Ga3As3Te4Se2 (space group P-1) was studied in PET-OMAD-S (machine-learned potential), where its bulk modulus equals 53 GPa. Ag2In2SeS3 (space group C2) (+1.5% biaxial strain in the (001) plane) was studied in DFT (PBEsol), where its computed band gap equals 0.15 eV. Nb2MoPt (space group P4/mmm) (on the lattice of Nb2MoCu) was studied in r2SCAN-L, where its density of states within about 0.2 eV of the Fermi level equals 0.932 states/eV per atom and its mean Fermi velocity equals 3.801 10⁵ m/s. Within r2SCAN meta-GGA, Fr4Au4Se3S (space group Imm2) (at 3 GPa) is found to have a computed smallest direct gap of 2.252 eV. Within DFT (PBEsol), TiNbO4 (space group I-4m2) (remark: doubtful: it relaxed to a cell whose proportions differ from the given one's by over 8%) is found to have a magnetic moment of 0.09 μB/atom. Within DFT (PBEsol), InGa3PBi3 (space group P3m1) is found to have an elastic constant C44 of 17.27 GPa, a Poisson's ratio (Hill average) of 0.310, a longitudinal speed of sound in a polycrystal of 3.204 km/s, a transverse speed of sound in a polycrystal of 1.682 km/s and an elastic Debye temperature of 180.2 K. Within LAK, PtNi5Sn2 (space group I4/mmm) is found to have a volume of 13.9 Å³/atom. Within MACE-MPA-0+D3(BJ) (machine-learned potential), NaIrTe2 (space group P63/mmc) is found to have a volume of 24.9 Å³/atom. Ag2Ga2S3Te (space group C2) (-0.75% biaxial strain in the (010) plane) was studied in OFR2, where its energy relative to the unstrained cell equals 0.466 meV/atom and its mean in-plane stress, positive in tension equals -0.452 GPa. Within AM05, Nb3MoRu2 (space group Cmmm) is found to have a density of states within about 0.2 eV of the Fermi level of 0.773 states/eV per atom. Within r2SCAN meta-GGA, NbW3MoC5 (space group P3m1) is found to have a volume of 10.6 Å³/atom. Within PBEsol+DMFT, MgCo4Te2Se3 (space group P1) is found to have a largest lasting moment of a d shell in the paramagnet of 0.439 μB, a largest instantaneous moment of a d shell of 1.480 μB and a mass enhancement of the quasiparticles of 1.574. Within MN15-L, MgZn3Se3Te (space group P3m1) is found to have a hole mass (harmonic mean over directions) of 0.338 m_e. Within HSE12s, Ti3RhNi2 (space group P4/mmm) is found to have a computed band gap of 0.00 eV. Within MACE-MPA-0 (machine-learned potential), PtZn2Al (space group P4/mmm) is found to have a shear modulus (Hill average) of 35.23 GPa, a Young's modulus (Hill average) of 97.28 GPa, a highest zone-centre vibration of the computed cell of 253.2 cm⁻¹, a Poisson's ratio (Hill average) of 0.381, a longitudinal speed of sound in a polycrystal of 4.253 km/s and a transverse speed of sound in a polycrystal of 1.867 km/s. InTe (space group Fm-3m) (-2.4% biaxial strain in the (111) plane) was studied in DFT-LDA, where its volume equals 27.5 Å³/atom. Measurements on unstrained InTe (Fm-3m) find a volume of 29.22 Å³/atom (diffraction). chalcopyrite-type zinc silicon diphosphide (+1.5% biaxial strain in the (001) plane) was studied in DD-RSH-CAM, where its computed band gap equals 1.80 eV. Experiment gives unstrained ZnSiP2 (I-42d) a band gap of 2.07 eV (experimental pseudodirect gap quoted from Landolt-Börnstein). Within PET-OMat-S (machine-learned potential), MgZn3Se2Te2 (space group Pm) is found to have a bulk modulus of 45 GPa. Within PBEsol+D3(BJ), Pb2CGe (space group R3m) is found to have a computed band gap of 0.00 eV. Within DFT (PBEsol), K3BiSe4 (space group C2/m) (on the lattice of Ag3BiSe4) is found to have a density of states within about 0.2 eV of the Fermi level of 0.731 states/eV per atom. Si5C (space group P3m1) (on the lattice of Ge5C) was studied in DFT (PBEsol), where its lowest optical phonon at the zone centre (negative if imaginary) equals 111.9 cm⁻¹. Within HSE06 hybrid DFT, Al3As2Sb (space group P3m1) (at 2 GPa) is found to have a computed smallest direct gap of 1.109 eV. GeSi7C8 (space group P-4m2) was studied in DFT (PBEsol), where its bulk modulus equals 217 GPa. Within r2SCAN50, AlB4N5 (space group I-4m2) is found to have a computed smallest direct gap of 8.141 eV.